* cubic RuFeIrSi (110) (F-43m), 8.3 Å film: vdW-DF-cx work function 4.79 eV
* SiSn (P2/m), neutral Sn interstitial, 24-atom cell, Sn-rich: HSE (remark: doubtful: it includes the strain energy of another functional's geometry) energy of formation 3.38 eV
* rhombohedral Zr2TiMoC4 (R3m), Ge_{C} (next to 3 Mo and 3 Zr), 1 in 16: HSE12s (remark: doubtful: the cell, or its vacuum, may be too small for this result) average DOS within approximately ±0.4 eV of the Fermi level 0.154 states/eV per atom
* orthorhombic Nb6Mo5Ru (001) (Immm), 20.3 Å film: rev-vdW-DF2 work function 4.89 eV
* rhombohedral SrAu3 (11-20) (R-3m), 9.3 Å film: AM05 work function 3.80 eV
* Cs2PtF6 (Fm-3m), (110) surface, 6.3 Å film: r²SCAN EA 3.65 eV
* BSe, neutral V_{Se} in a sheet, 36-atom cell: TM VBM depth below vacuum 4.53 eV
* orthorhombic W2MoVSe8 (Pmm2), Nb_{W} (site 2 of 2), 1 in 4: HSEsol average DOS within approximately ±0.4 eV of the Fermi level 0.284 states/eV per atom
* tetragonal ordered AlP0.4Sb0.6 (I-4m2), O_{P}, 1 in 10: mTASK (remark: doubtful: the result may have an error that comes from the set-up or the analysis) maximum atom-resolved spin moment 0.165 Bohr magnetons
* L12 TiIr3 (Pm-3m), As substituting for Ir, 1 in 24: GGA-PBEsol average DOS within approximately ±0.4 eV of the Fermi level 0.611 states/eV per atom
* monoclinic ordered GeS0.5Se0.5 (P21/c), two-dimensional (2D) nanosheet, 2 layers: HSE calculated min. direct gap 1.994 eV; vs observed: bulk GeS0.5Se0.5 (alloy, Pnma): smallest direct gap = 1.38 eV (polarised absorption and photoreflectance)
* Al3PAs2 (Pm), neutral P-on-Al antisite (site 3 of 6), 48-atom cell, from the pure elements: optB86b-vdW (remark: doubtful: it includes the strain energy of another functional's geometry) energy of formation 2.84 eV
* Ta3Cr, slab model of the (110) surface, about 9 Å thick, with Mn for the outermost Cr: GGA-PBEsol work function 4.63 eV
* LaY2B6 (R-3m): AM05 atomic volume 12.4 Å3/atom
* trigonal TaW3MoN5 (P3m1), O_{N} (site 1 of 5), 1 in 20: GGA-PBEsol average DOS within approximately ±0.4 eV of the Fermi level 0.451 states/eV per atom
* orthorhombic BaIrP (001) (Cmce), 15.4 Å film: HSE (remark: doubtful: it includes the strain energy of another functional's geometry) surface energy γ 1.46 J m-2
* CaNiO3 (R-3c), (11-20) surface, 5.3 Å film: HSE (remark: doubtful: it includes the strain energy of another functional's geometry) surface energy γ 0.86 J m-2
* monoclinic Y5ScN6 (C2/m): PET-OMat-S+D3(BJ) (machine-learned potential) polycrystalline shear modulus in the Voigt-Reuss-Hill approximation 128.3 GPa, Young's modulus (Voigt–Reuss–Hill average) 306.0 GPa, ν (Hill average) 0.192, longitudinal wave velocity of the polycrystalline aggregate 7.674 km s⁻¹, vt (polycrystal) 4.737 km s⁻¹, ΘD (elastic) 647.3 K
* tetragonal Ca3MgAg2 (P4/mmm), neutral V_{Mg}, 24-atom cell: vdW-DF2 average DOS within approximately ±0.4 eV of the Fermi level 0.743 states/eV per atom
* rhombohedral MnGeTe3 (R-3), two-dimensional (2D) nanosheet, 2 layers: HSE12 calculated band gap 0.00 eV
* tetragonal FeIr2Pt (I-4m2), Co_{Fe}, 1 in 8: r²SCAN unit cell dimension a 3.838 Å, lattice constant c 7.625 Å, ⟨d⟩ from the doped site to its 12 NNs 2.708 Å, volume change per atom -0.164 %
* monoclinic Zr3Ta2C5 (C2/m): r²SCAN ΔEf -0.98 eV/atom
* tetragonal Pd15CuIn4 (P4/mmm), neutral N_{i}, 40-atom cell, from the pure elements: OFR2 (remark: doubtful: it includes the strain energy of another functional's geometry) energy of formation 1.07 eV
* tetragonal HfPd5In4 (P4/mmm), neutral V_{Pd} (site 2 of 3), 40-atom cell, from the pure elements: r²SCAN energy of formation 1.61 eV